Simulation summary

At the DFT-LDA level, cubic SrCl₂ shows a theoretical band gap of 4.99 eV. Measurements on it find a band gap of 7.5 eV (Cl K and L2).
At the SCAN level, intermetallic Mo₄WRu₃ (I4/mmm, tetragonal) (on the lattice of Ta4WRu3) shows a density of states within about 0.2 eV of the Fermi level of 1.237 states/eV per atom.
According to optB86b-vdW, LaAuSe₂ (lanthanum gold selenide) (C2/m, monoclinic) (-1% biaxial strain in the (001) plane) has an energy relative to the unstrained cell of 0.965 meV/atom and a mean in-plane stress, positive in tension of -0.501 GPa.
According to r²SCAN, Cu₃PS₄ (P-43m, cubic) has a volume of 17.2 Å³/atom. Experiment gives Cu3PS4 (Pmn21) a volume of 17.52 Å³/atom (diffraction).
According to PET-MAD-S 1.6 (machine-learned potential), Rb₂LiLuF₆ (rubidium lithium lutetium fluoride) (Fm-3m, cubic) (remark: without LO-TO splitting) has a highest zone-center phonon frequency of 491 cm-1.
At the HSE level, Ag₂Te₃Mo₃O₁₆ (C2, monoclinic) shows a theoretical smallest direct gap of 3.392 eV. Experiment gives it a band gap of 2.85 eV.
According to HSE, intermetallic La₂PtGa (P4/mmm, tetragonal) has a theoretical band gap of 0.00 eV.
At the r2SCAN+SOC level, ordered Ti₀.₅Hf₀.₅N (R-3m, rhombohedral) shows a volume of 10.6 Å³/atom.
According to r²SCAN, BaMgS₂O₈ (P-3m1, trigonal) has a formation energy of -2.34 eV/atom.
At the GGA-PBEsol level, ScGe₂SbSe₅ (Cm, monoclinic) shows a formation energy of -0.62 eV/atom.
At the GGA-PBEsol level, Mg₃SnTe₄ (magnesium tin telluride) (I-42m, tetragonal) (remark: without LO-TO splitting) shows a highest zone-center phonon frequency of 252 cm-1.
According to rev-vdW-DF2, BaPdTe (barium palladium telluride) (P-6m2, hexagonal) has a formation energy of -1.14 eV/atom.